Computed values

TaBO4 in I41/a was studied in hybrid DFT (HSE06), where its calculated minimum direct band gap equals 4.92 eV, its ρ_calc equals 8.78 g/cm³ and its formation energy with respect to competing phases equals 223 meV atom⁻¹. In experiments on TaBO4 (behierite, I41/amd), the density is 7.86 g/cm³.
Co2GaRh3S8 in R-3m was studied in hybrid DFT (HSE06), where its calculated minimum direct band gap equals 1.62 eV.
orthorhombic MgSe in Cmcm, orthorhombic was studied in hybrid DFT (HSE06), where its calculated minimum direct band gap equals 2.66 eV. In the lab, MgSe (zinc blende, F-43m) shows a band gap of 4.05 eV (300 K).
monoclinic RhTe3 in P21/c, monoclinic was studied in r²SCAN+rVV10, where its calculated minimum direct band gap equals 0.21 eV.
tetragonal InGaAl2Sb4 in I-4, tetragonal was studied in hybrid DFT (HSE06), where its calculated minimum direct band gap equals 1.35 eV.
Within r²SCAN+U, alpha-MnSe in Fm-3m is found to have a calculated minimum direct band gap of 2.56 eV and a calculated electronic band gap Eg with SOC included of 1.86 eV. As measured, it has a band gap of 2.5 eV (NaCl type). As measured, MnSe (F-43m) has a band gap of 3.4 eV (film).
BaCaHgSb2 in Cmc21 was studied in hybrid DFT (HSE06), where its calculated minimum direct band gap equals 0.34 eV.
Within hybrid DFT (HSE06), AlSi4C4N in Cmc21 is found to have a calculated minimum direct band gap of 3.95 eV, a ρ_calc of 3.24 g/cm³ and a formation energy with respect to competing phases of 25 meV atom⁻¹.
Within hybrid DFT (HSE06), orthorhombic KVO3 in Pbcm, orthorhombic is found to have a calculated minimum direct band gap of 4.62 eV. Experiment gives KVO3 (Pbcm) a band gap of 3.1 eV (powder, 295 K, diffuse reflectance).
Within hybrid DFT (HSE06), orthorhombic CuCdMnPtO6 in Pmma, orthorhombic is found to have a calculated minimum direct band gap of 1.61 eV.
monoclinic Cu2Ga4Te7 in C2, monoclinic was studied in hybrid DFT (HSE06), where its calculated minimum direct band gap equals 1.45 eV. In experiments on Cu2Ga4Te7 (sphalerite, F-43m), the optical gap is 1.04 eV (300 K, absorption).
Within hybrid DFT (HSE06), tetragonal HgPdPt2S4 in P42/mmc, tetragonal is found to have a calculated minimum direct band gap of 1.35 eV.